{"formula": "Ca2AuN", "sg": "Cmcm", "expt.": "volume 19.89 Å³/atom (diffraction)", "xc": "r²SCAN", "volume per atom [A^3/atom]": 20}
{"formula": "MnAl2O4 spinel", "sg": "Fd-3m", "xc": "r2SCAN+U+rVV10", "volume per atom [A^3/atom]": 10}
{"formula": "VFe2B4", "sg": "Immm, #71", "xc": "GGA-PBEsol", "volume per atom [A^3/atom]": 8}
{"formula": "CuCrP2Te6", "sg": "C2, #5", "xc": "r2SCAN+rVV10", "volume per atom [A^3/atom]": 28}
{"formula": "LiPr2Ir2", "sg": "Immm, #71", "xc": "r²SCAN", "volume per atom [A^3/atom]": 22}
{"formula": "C5H8O5N2", "sg": "P-1, #2", "expt.": "volume 8.94 Å³/atom (294 K, diffraction)", "xc": "r2SCAN+rVV10", "volume per atom [A^3/atom]": 8}
{"formula": "ZrPd7As2", "sg": "I4/mmm, #139", "xc": "r²SCAN", "volume per atom [A^3/atom]": 16}
{"formula": "GaOF", "sg": "Pnma, #62", "xc": "HSE", "volume per atom [A^3/atom]": 11}
{"formula": "ScIn2", "sg": "Cmmm, #65", "xc": "r2SCAN+rVV10", "volume per atom [A^3/atom]": 22}
{"formula": "NdBiO4", "sg": "C2/c, #15", "xc": "r²SCAN", "volume per atom [A^3/atom]": 14}
{"formula": "MnFe5Co6", "sg": "Immm", "xc": "r²SCAN", "volume per atom [A^3/atom]": 12}
{"formula": "Ti2Rh5Ga", "sg": "Pbam, #55", "xc": "r²SCAN", "volume per atom [A^3/atom]": 14}
{"formula": "Ru11ReO48", "sg": "P1", "xc": "r2SCAN+rVV10", "volume per atom [A^3/atom]": 14}
{"formula": "Nb5In2", "sg": "I4/mmm, #139", "xc": "r²SCAN", "volume per atom [A^3/atom]": 19}
{"formula": "AgHgSe", "sg": "C2/m, #12", "xc": "r²SCAN", "volume per atom [A^3/atom]": 26}
{"formula": "Hf5ZrC4", "sg": "C2/m", "xc": "r²SCAN", "volume per atom [A^3/atom]": 15}
{"formula": "Mg2Mo3O8", "sg": "P63mc, #186", "expt.": "volume 10.93 Å³/atom (293 K, diffraction)", "xc": "r2SCAN+U", "volume per atom [A^3/atom]": 11}
{"formula": "Sc3BC3", "sg": "C2/m, #12", "xc": "r²SCAN", "volume per atom [A^3/atom]": 12}
{"formula": "SrMgP2O7", "sg": "P21/c, #14", "expt.": "volume 12.72 Å³/atom (293 K, diffraction)", "xc": "r²SCAN", "volume per atom [A^3/atom]": 13}
{"formula": "Na2BaTa2O7", "sg": "I4/mmm", "xc": "r²SCAN", "volume per atom [A^3/atom]": 14}
{"formula": "Zr5C4O", "sg": "R-3m, #166", "xc": "r²SCAN", "volume per atom [A^3/atom]": 13}
{"formula": "BaGeSi3O9", "sg": "P-6c2", "xc": "r²SCAN", "volume per atom [A^3/atom]": 13}
{"formula": "Li2HfZr3N6", "sg": "C2/m, #12", "xc": "r²SCAN", "volume per atom [A^3/atom]": 12}
{"formula": "In4Si2O8(OH)F3", "sg": "Pc, #7", "xc": "r²SCAN", "volume per atom [A^3/atom]": 12}
{"formula": "MgHgZn2S4", "sg": "I-4, #82", "xc": "r²SCAN", "volume per atom [A^3/atom]": 22}
{"formula": "ScRh3P", "sg": "I4mm, #107", "xc": "r²SCAN", "volume per atom [A^3/atom]": 16}
{"formula": "Ca4Bi2O", "sg": "I4/mmm", "xc": "r2SCAN+rVV10", "volume per atom [A^3/atom]": 26}
{"formula": "MnRh4", "sg": "I4/m", "xc": "r²SCAN", "volume per atom [A^3/atom]": 14}
{"formula": "BaMg2V2O8", "sg": "P-3, #147", "expt.": "BaMg2V2O8 (I41/acd): volume 12.55 Å³/atom (diffraction)", "xc": "r2SCAN+U", "volume per atom [A^3/atom]": 17}
{"formula": "moncheite (PtTe2)", "case": "ISPIN = 1", "expt.": "PtTe2 (P-3m1): volume 24.43 Å³/atom (diffraction)", "xc": "r2SCAN+rVV10", "volume per atom [A^3/atom]": 25}
{"formula": "RuAsSe", "sg": "P21/c", "xc": "r²SCAN", "volume per atom [A^3/atom]": 18}
{"formula": "K2Se", "sg": "Pnma, #62", "expt.": "K2Se (Fm-3m): volume 37.69 Å³/atom (diffraction)", "xc": "r2SCAN+rVV10", "volume per atom [A^3/atom]": 33}